First-principles data

1. cadmium zinc oxide (CdZn<sub>5</sub>O<sub>6</sub>) [No. 8]: GGA-PBEsol average volume per atom 13 Å^3/atom
2. GeSi<sub>3</sub>O<sub>8</sub> [No. 71]: SevenNet-l3i5 (machine-learned potential) average volume per atom 8 Å^3/atom
3. Ge2SbAuTe5 [P3m1], +2% biaxial strain in the (0001) plane: PET-OMat-S (machine-learned potential) average volume per atom 29 Å^3/atom
4. intermetallic PtCuAl<sub>3</sub> [No. 164]: r²SCAN average volume per atom 16 Å^3/atom
5. intermetallic Ag<sub>3</sub>Zn<sub>3</sub>Sn<sub>2</sub> [No. 25]: PET-OMAD-S (machine-learned potential) average volume per atom 18 Å^3/atom
6. copper selenide (CuSe) [No. 129], under uniaxial strain of -0.75% in the [100] direction: PBE+D3(BJ) average volume per atom 18 Å^3/atom; vs experiment: unstrained CuSe (P63/mmc): volume 19.31 Å³/atom (diffraction)
7. rhodium antimonide (RhSb<sub>3</sub>) [No. 204]: SCAN average volume per atom 25 Å^3/atom; vs experiment: volume 24.59 Å³/atom (diffraction)
8. Sn<sub>2</sub>CGe [No. 160], +0.75% (0001) biaxial strain: MACE-MPA-0 (machine-learned potential) average volume per atom 22 Å^3/atom
9. ferroelectric LiTaO3 [R3c]: r²SCAN average volume per atom 11 Å^3/atom; vs experiment: volume 10.56 Å³/atom (diffraction)
10. cubic PdSe<sub>2</sub>, +4.5% (001) biaxial strain: rVV10 average volume per atom 22 Å^3/atom; vs experiment: unstrained PdSe2 (Pbca): volume 21.20 Å³/atom (diffraction)
11. 8H-SiC [P63mc]: GGA-PBE average volume per atom 10 Å^3/atom; vs experiment: volume 10.34 Å³/atom (8-layer polytype, diffraction)
12. Li<sub>2</sub>BiSbS<sub>4</sub> [No. 51], at 1 gigapascals: PET-OMat-S (machine-learned potential) average volume per atom 21 Å^3/atom
13. Al2InGaSe6 [P-3m1]: GGA-PBE average volume per atom 25 Å^3/atom
14. intermetallic Ni<sub>3</sub>Fe [No. 59]: GGA-PBE average volume per atom 11 Å^3/atom; vs experiment: Ni3Fe (Pm-3m): volume 11.14 Å³/atom (diffraction)
15. In<sub>2</sub>BAs<sub>3</sub> [No. 156], under uniaxial strain of -0.5% in the [0001] direction: GGA-PBEsol average volume per atom 23 Å^3/atom
16. stannite Cu2HgGeS4 [I-42m], +1.5% biaxial strain in the (001) plane: r²SCAN average volume per atom 20 Å^3/atom; vs experiment: unstrained Cu2HgGeS4 (I-42m): volume 19.84 Å³/atom (diffraction)
17. SiGe [No. 8], under uniaxial strain of +3% in the [100] direction: DFT-LDA average volume per atom 21 Å^3/atom
18. GeSi<sub>3</sub> [No. 160]: Tersoff (force field) average volume per atom 21 Å^3/atom
19. β-NaS [P63/mmc]: GGA-PBEsol average volume per atom 22 Å^3/atom; vs experiment: NaS (R-3m): volume 26.23 Å³/atom (diffraction)
20. Ge2CO2 [I-4m2], -1.6% biaxial strain in the (001) plane: DFT-LDA average volume per atom 11 Å^3/atom
21. scandium bismuth iron oxide (ScBiFe<sub>2</sub>O<sub>6</sub>) [No. 146], +4.5% (0001) biaxial strain: GGA-PBEsol (remark: doubtful: the run may have ended in a false, metastable or unconverged electronic or spin state) average volume per atom 12 Å^3/atom
22. indium aluminum oxide (InAlO<sub>3</sub>) [No. 221], at 4 gigapascals: revPBE average volume per atom 10 Å^3/atom
23. intermetallic FeCo<sub>4</sub>Ni<sub>3</sub> [No. 156]: PET-OMat-S (machine-learned potential) average volume per atom 11 Å^3/atom
24. orthorhombic IrSi: DFT-LDA average volume per atom 14 Å^3/atom; vs experiment: volume 13.99 Å³/atom (diffraction)